First-principles data

We ran GGA-PBEsol on ordered Ge0.5Si0.5O2 in C2 and found that its cell length a is 4.981 Å, its unit cell dimension b is 8.892 Å, its unit cell dimension c is 8.459 Å, its density ρ is 2.921 g/cm3, its avg. NN distance r_NN is 1.649 Å and its ∠(a, c) of the conventional cell is 91.42 °. We ran GGA-PBE on TaNbC2 in P-6m2 (at 20 GPa) and found that its cell length a is 3.610 Å, its unit cell dimension c is 4.345 Å, its density ρ is 10.09 g/cm3, its avg. NN distance r_NN is 2.084 Å, its minimum first-shell coordination distance d_min of C is 2.084 Å and its distance from carbon to the furthest atom in its first coordination sphere is 2.173 Å. When Sc2FeO3S in P-6m2 (ISPIN = 1) is calculated with GGA-PBEsol, the cell length a is 3.248 Å, the unit cell dimension c is 10.35 Å, the density ρ is 3.964 g/cm3 and the avg. NN distance r_NN is 2.052 Å. When In2Ga2P3Sb in Amm2 is calculated with GGA-PBEsol, the cell length a is 4.085 Å, the unit cell dimension b is 8.261 Å, the unit cell dimension c is 11.72 Å, the density ρ is 4.902 g/cm3, the avg. NN distance r_NN is 2.463 Å and the minimum first-shell coordination distance d_min of P is 2.397 Å. When Ti2N2ClBr in Pmm2 is calculated with PBE+D3(BJ), the cell length a is 3.298 Å, the unit cell dimension b is 3.929 Å, the unit cell dimension c is 8.005 Å, the density ρ is 3.828 g/cm3 and the avg. NN distance r_NN is 2.174 Å. We ran GGA-PBE on cubic lanthanum manganite (external pressure of 6 GPa) and found that its cell length a is 3.861 Å, its density ρ is 6.975 g/cm3, its avg. NN distance r_NN is 2.091 Å, its minimum first-shell coordination distance d_min of O is 1.931 Å, its distance from oxygen to the furthest atom in its first coordination sphere is 1.931 Å and its volume strain ε_V is -3.130 %. In experiments on LaMnO3 (distorted perovskite, pseudocubic) at ambient pressure, the density is 6.89 g/cm³ (calculated from crystal structure). When Nb3Mo3Al2 in Pmm2 (-0.8% uniaxial strain along [100]) is calculated with r²SCAN, the cell length a is 5.018 Å, the unit cell dimension b is 5.079 Å, the unit cell dimension c is 5.065 Å, the density ρ is 7.982 g/cm3, the avg. NN distance r_NN is 2.583 Å and the minimum first-shell coordination distance d_min of Al is 2.805 Å. We ran r²SCAN on Ag3In3Bi2 in Pm ((001) in-plane biaxial strain of -2%) and found that its cell length a is 5.553 Å, its unit cell dimension b is 4.462 Å, its unit cell dimension c is 8.180 Å, its density ρ is 9.130 g/cm3, its avg. NN distance r_NN is 2.908 Å and its minimum first-shell coordination distance d_min of Ag is 2.824 Å. When ordered WSe1.75Te0.25 in P3m1 ((0001) in-plane biaxial strain of -1%) is calculated with PBE+D3(BJ), the cell length a is 3.274 Å, the unit cell dimension c is 25.93 Å, the density ρ is 9.770 g/cm3, the avg. NN distance r_NN is 2.548 Å, the minimum first-shell coordination distance d_min of Te is 2.704 Å and the distance from tellurium to the furthest atom in its first coordination sphere is 2.704 Å. When GeSi2O6 in C2 ((001) in-plane biaxial strain of +2%) is calculated with GGA-PBEsol, the cell length a is 8.841 Å, the unit cell dimension b is 5.029 Å, the unit cell dimension c is 5.475 Å, the density ρ is 3.067 g/cm3, the avg. NN distance r_NN is 1.639 Å and the minimum first-shell coordination distance d_min of Ge is 1.741 Å. We ran GGA-PBE on VW2GeSi5 in I4mm and found that its cell length a is 3.220 Å, its unit cell dimension c is 23.80 Å, its density ρ is 8.504 g/cm3 and its avg. NN distance r_NN is 2.597 Å. We ran GGA-PBEsol on NaMo6Se8 in R-3 (external pressure of 2 GPa) and found that its cell length a is 9.338 Å, its unit cell dimension c is 11.65 Å, its density ρ is 6.964 g/cm3, its avg. NN distance r_NN is 2.526 Å, its minimum first-shell coordination distance d_min of Mo is 2.499 Å and its distance from molybdenum to the furthest atom in its first coordination sphere is 2.756 Å. When NaMo6Se8 (R-3) at ambient pressure is measured, a = 9.572, c = 11.716 Å (300 K, diffraction). When Ti2MoWSi8 in C222 is calculated with GGA-PBE, the cell length a is 8.291 Å, the unit cell dimension b is 8.568 Å, the unit cell dimension c is 4.687 Å, the density ρ is 5.987 g/cm3 and the avg. NN distance r_NN is 2.516 Å. We ran GGA-PBEsol on HfTiO4 in I-4m2 (+2% uniaxial strain along [001]) and found that its cell length a is 3.854 Å, its unit cell dimension c is 10.23 Å, its density ρ is 6.348 g/cm3, its avg. NN distance r_NN is 1.981 Å, its minimum first-shell coordination distance d_min of Ti is 1.969 Å and its distance from titanium to the furthest atom in its first coordination sphere is 1.985 Å. Experimentally, unstrained HfTiO4 (Pbcn) has a density of 7.21 g/cm³. We ran GGA-PBE on In2Ga3AlN6 in Pm (+1.5% biaxial strain in the (001) plane) and found that its cell length a is 5.819 Å, its unit cell dimension b is 3.361 Å, its unit cell dimension c is 8.135 Å, its density ρ is 5.739 g/cm3, its avg. NN distance r_NN is 1.986 Å and its minimum first-shell coordination distance d_min of In is 2.118 Å. We ran GGA-PBE on Mg2CdPAs in P3m1 ((0001) in-plane biaxial strain of +2.4%) and found that its cell length a is 4.347 Å, its unit cell dimension c is 6.693 Å, its density ρ is 4.046 g/cm3, its avg. NN distance r_NN is 2.715 Å, its minimum first-shell coordination distance d_min of Cd is 2.674 Å and its distance from cadmium to the furthest atom in its first coordination sphere is 2.717 Å. When ordered In0.5Ga0.5Se in P-3m1 ((0001) in-plane biaxial strain of -2.4%) is calculated with PBE+D3(BJ), the cell length a is 3.800 Å, the unit cell dimension c is 16.63 Å, the density ρ is 5.470 g/cm3, the avg. NN distance r_NN is 2.550 Å, the minimum first-shell coordination distance d_min of Ga is 2.489 Å and the distance from gallium to the furthest atom in its first coordination sphere is 2.618 Å. We ran GGA-PBEsol on Li2TaNbO6 in R3 (at 12 GPa) and found that its cell length a is 5.077 Å, its unit cell dimension c is 13.32 Å, its density ρ is 6.432 g/cm3, its avg. NN distance r_NN is 1.908 Å, its minimum first-shell coordination distance d_min of Ta is 1.891 Å and its distance from tantalum to the furthest atom in its first coordination sphere is 2.068 Å. We ran GGA-PBE on θ-CuGa2 in P4/mmm (+1% uniaxial strain along [110]) and found that its cell length a is 2.870 Å, its unit cell dimension c is 5.854 Å, its density ρ is 6.993 g/cm3, its avg. NN distance r_NN is 2.562 Å, its minimum first-shell coordination distance d_min of Ga is 2.536 Å and its distance from gallium to the furthest atom in its first coordination sphere is 2.870 Å. Measurements on unstrained CuGa2 (θ, tetragonal, P4/mmm) find a = 2.83, c = 5.839 Å. When PtCu3 in C2/m ((100) in-plane biaxial strain of -1.5%) is calculated with r²SCAN, the cell length a is 8.702 Å, the unit cell dimension b is 2.691 Å, the unit cell dimension c is 4.341 Å, the density ρ is 12.92 g/cm3, the avg. NN distance r_NN is 2.534 Å and the minimum first-shell coordination distance d_min of Cu is 2.514 Å. When La6Fe6As12P5 in Fmm2 is calculated with GGA-PBE, the cell length a is 14.81 Å, the unit cell dimension b is 15.08 Å and the unit cell dimension c is 10.53 Å. When rutile GeO2 in P42/mnm (+1.5% biaxial strain in the (110) plane) is calculated with GGA-PBE, the cell length a is 4.513 Å, the unit cell dimension c is 2.950 Å, the density ρ is 5.784 g/cm3, the avg. NN distance r_NN is 1.918 Å, the minimum first-shell coordination distance d_min of O is 1.911 Å and the distance from oxygen to the furthest atom in its first coordination sphere is 1.985 Å. Experimentally, unstrained GeO2 (argutite (tetragonal), P42/mnm) has a = 4.395, c = 2.852 Å. Experimentally, unstrained GeO2 (rutile, P42/mnm) has a density of 6.286 g/cm³ (293 K, X-ray). We ran GGA-PBE on LaYO3 in P3m1 (-1.2% biaxial strain in the (0001) plane) and found that its cell length a is 3.766 Å, its unit cell dimension c is 6.128 Å, its density ρ is 6.083 g/cm3, its avg. NN distance r_NN is 2.326 Å, its minimum first-shell coordination distance d_min of Y is 2.222 Å and its distance from yttrium to the furthest atom in its first coordination sphere is 2.255 Å. We ran r²SCAN on Ti5Al2C3 in R-3m ((0001) in-plane biaxial strain of +3%) and found that its cell length a is 3.159 Å, its unit cell dimension c is 47.87 Å, its density ρ is 3.966 g/cm3, its avg. NN distance r_NN is 2.287 Å, its minimum first-shell coordination distance d_min of Ti is 2.103 Å and its distance from titanium to the furthest atom in its first coordination sphere is 2.231 Å. When unstrained Ti5Al2C3 (R-3m) is measured, a = 3.064, c = 48.23 Å (powder, X-ray diffraction). When SrNi3O4 in R-3c is calculated with PBE+U, the cell length a is 8.156 Å and the unit cell dimension c is 10.16 Å. When SnCdTe2 in R-3m (at 3 GPa) is calculated with GGA-PBEsol, the cell length a is 4.299 Å, the unit cell dimension c is 20.60 Å, the density ρ is 7.349 g/cm3, the avg. NN distance r_NN is 2.995 Å and the mean distance between the cadmium site and the 6 closest atoms is 2.971 Å. We ran GGA-PBEsol on PbZnTe2 in I4/mcm (external pressure of 2 GPa) and found that its cell length a is 7.757 Å, its unit cell dimension c is 6.920 Å, its density ρ is 8.420 g/cm3, its avg. NN distance r_NN is 2.825 Å, its minimum first-shell coordination distance d_min of Zn is 2.659 Å and its distance from zinc to the furthest atom in its first coordination sphere is 2.659 Å. When W2RhCo5 in Amm2 ((100) in-plane biaxial strain of +1%) is calculated with GGA-PBEsol, the cell length a is 4.069 Å, the unit cell dimension b is 5.211 Å, the unit cell dimension c is 8.918 Å, the density ρ is 13.44 g/cm3, the avg. NN distance r_NN is 2.500 Å and the minimum first-shell coordination distance d_min of W is 2.487 Å. We ran GGA-PBEsol on Ir2PtPdSi4 in Pm ((001) in-plane biaxial strain of -2.4%) and found that its cell length a is 5.292 Å, its unit cell dimension b is 3.439 Å, its unit cell dimension c is 6.161 Å, its density ρ is 11.82 g/cm3, its avg. NN distance r_NN is 2.390 Å and its minimum first-shell coordination distance d_min of Pt is 2.387 Å. We ran r²SCAN on WMoO6 in P4/mmm (at 3 GPa) and found that its cell length a is 3.778 Å, its unit cell dimension c is 7.556 Å, its density ρ is 5.786 g/cm3, its avg. NN distance r_NN is 1.888 Å, its minimum first-shell coordination distance d_min of W is 1.889 Å and its distance from tungsten to the furthest atom in its first coordination sphere is 1.891 Å. When HfSnSe4 in P-3m1 is calculated with PBE+D3(BJ), the cell length a is 3.774 Å, the unit cell dimension c is 12.18 Å, the density ρ is 6.779 g/cm3 and the avg. NN distance r_NN is 2.696 Å. We ran GGA-PBE on TaNBr in Cmmm and found that its cell length a is 6.763 Å, its unit cell dimension b is 9.748 Å, its unit cell dimension c is 3.183 Å, its density ρ is 8.701 g/cm3 and its avg. NN distance r_NN is 2.248 Å.